Computed values

With HSE06@PBE, we obtain for AlNbO4 (space group Imm2) (+2% biaxial strain in the (001) plane) a calculated E<sub>g</sub> of 5.7 eV.
With PBE, we obtain for Al<sub>4</sub>AsP<sub>2</sub>Sb (space group Pmm2) a CBM effective mass of 0.28 mₑ.
Calculations on Hf<sub>2</sub>O<sub>8</sub>TiW (space group C2/m) with PBEsol yield a calculated E<sub>g</sub> of 0.0 eV.
With PBE, we obtain for Ag2YAuCl6 (space group Fm-3m) (remark: doubtful) a density of states N(E) averaged over approximately E<sub>F</sub> ± 0.2 eV of 0.167 states/eV per atom.
Calculations on IrNiSi<sub>2</sub> (space group Pmm2) with PBE yield a ΔE<sub>f</sub> of -0.5 eV atom⁻¹.
Experiment gives unstrained ZnS (10-layer polytype, P63mc) a volume of 19.76 Å³/atom (diffraction). Calculations on 10H-ZnS (space group P63mc) (+2% biaxial strain in the (10-10) plane) with PBE yield a volume per atom of 21 Å3/atom.
Experimentally, GaSb (P63mc) has a band gap of 0.84 eV (nanostructure, monochromated valence EELS onset). Calculations on 2H-GaSb (+2% biaxial strain in the (10-10) plane, other dimensions held) with PBEsol yield a calculated E<sub>g</sub> of 0.0 eV.
Calculations on O<sub>4</sub>ScTa (space group Cmc2<sub>1</sub>) (+1.5% uniaxial strain along [010]) with r²SCAN yield a lattice parameter a of 3.712 angstrom, a unit-cell parameter b of 15.88 angstrom, a cell parameter along the c axis of 5.207 angstrom, a crystal density of 6.275 g/cm3, an average nearest-neighbor distance ⟨d<sub>NN</sub>⟩ of 1.955 angstrom and a shortest bond length from Sc to its first coordination sphere of 2.071 angstrom.
Experimentally, unstrained O2Sn (P42/mnm) has a volume of 11.97 Å³/atom (diffraction). Calculations on cassiterite (O<sub>2</sub>Sn) (-1% uniaxial strain along [001]) with SevenNet-l3i5+D3(BJ) (machine-learned potential) yield a volume per atom of 12 Å3/atom.
Calculations on cubic perovskite BaMoO<sub>3</sub> (space group Pm-3m) with PBEsol yield a bulk modulus B of 197 GPa.
With PBE+D3, we obtain for CaP<sub>2</sub>Zn<sub>2</sub> (space group P-3m1) (-1.5% biaxial strain in the (11-20) plane) a CBM effective mass of 0.33 mₑ.
With PET-OMat-S (machine-learned potential), we obtain for Cd<sub>5</sub>S<sub>2</sub>Se<sub>2</sub>Te (space group R-3m) a volume per atom of 23 Å3/atom.